Simulation summary

Crystal; Symmetry; System; Functional; Remark; Net magnetic moment [μB per atom]; lab value
NbFe2Al; Fm-3m; on the lattice of VFe2Al; DFT (PBE); -; 0.00; -
TiFeH2; Cmmm; -2.4% biaxial strain in the (001) plane; MS2; -; 0.43; -
orthorhombic MnRhSi; Pnma; -; DFT (PBE); -; 1.14; -
orthorhombic TaWRu2Co2; Imm2; -; r2SCAN meta-GGA; -; 0.62; -
tetragonal WV2MoO10; P-4; +2% [100] uniaxial strain, lateral dimensions fixed; LDA+U; -; 0.14; -
MnNi3Al2; I4/mmm; I4/mmm order with 67% unlike pairs; DFT-LDA; -; 0.63; -
rutile VO2; -; (110)-plane biaxial strain: +2.25%, cell clamped out of plane; DFT (PBEsol); -; 0.33; -
orthorhombic TiVO4; Pmn21; ε_biax = +1% in the (001) plane; PBE+U; -; 0.17; -
L10 FeNi; P4/mmm; -1% uniaxial strain along [110]; r2SCAN meta-GGA; -; 1.76; unstrained FeNi (alloy, Fm-3m): saturation moment per atom = 1.64 μB (magnetic induction)
trigonal Ba2HfVS6; P-3m1; -; DFT-LDA; -; 0.00; -
tetragonal Sr2RuTaO6; P4/mmm; ε_biax = +0.8% in the (001) plane; DFT (PBEsol); -; 0.10; -
rhombohedral CoPd; R-3m; -; WC; -; 1.08; CoPd (alloy, Fm-3m): saturation moment per atom = 1.165 μB (magnetic induction)
Mn3ZnCr8O16; C222; -; PBE+U; -; 0.18; -
CrVSe2Te2; P-6m2; +3% biaxial strain in the (0001) plane, other dimensions held; rev-vdW-DF2; -; 0.48; -
tetragonal Sr2MnO4; I4/mmm; +1% [110] uniaxial strain; r2SCAN meta-GGA; -; 0.00; -
tetragonal Na7MnAs4; P-42m; pressurized to 1 GPa; DFT (PBE); -; 0.17; -
tetragonal HfTi2VO8; P-4m2; -; DFT (PBEsol); -; 0.08; -
trigonal VPd2Te4Se2; P3m1; -; DFT (PBE); -; 0.19; -
tetragonal CoPtCuNi; P4mm; with the lattice vectors of CoPtPdNi; WC; -; 0.63; -
Cs2RbFe2F9; P63/mmc; -; r2SCAN meta-GGA; -; 0.71; -
tetragonal Fe2Pt3Pd3; P4mm; -; DFT (PBEsol); -; 1.05; -
FeCoPtNi; Pmmm; +1.6% biaxial strain in the (001) plane; DFT (PBEsol); -; 1.43; unstrained Fe0.25Co0.25Ni0.25Pt0.25 (alloy, Fm-3m): saturation moment per atom = 1.464 μB (magnetization isotherm at 50 K)
tetragonal KFe2As2; I4/mmm; -; WC; -; 0.29; -
Bi2RuFeO6; P4/mmm; -; optB88-vdW; -; 0.54; -
CsMgMnF6; Imma; -; r2SCAN meta-GGA; -; 0.00; -
cubic TiPtAl2; Fm-3m; -; DFT (PBEsol); -; 0.52; -
cubic Heusler Ni2MnGa; -; ε_biax = -0.5% in the (001) plane; DFT (PBE); -; 1.02; unstrained Ni2MnGa (Fm-3m): saturation moment per atom = 1 μB (bulk samples)
rhombohedral MnO; R-3m; ε_biax = -1% in the (0001) plane; r2SCAN meta-GGA; -; 0.00; -
tetragonal LiNi2SbO4; P4/nmm; -; r2SCAN meta-GGA; -; 0.00; -
hexagonal Eu6ZnIn; P-6m2; -; r2SCAN meta-GGA; -; 5.74; -
tetragonal Mn3GaN; P4/mmm; -; DFT (PBE); not the ground state; 0.00; -
rhombohedral Sr4VO6; R-3c; -; PBE+U; -; 0.00; -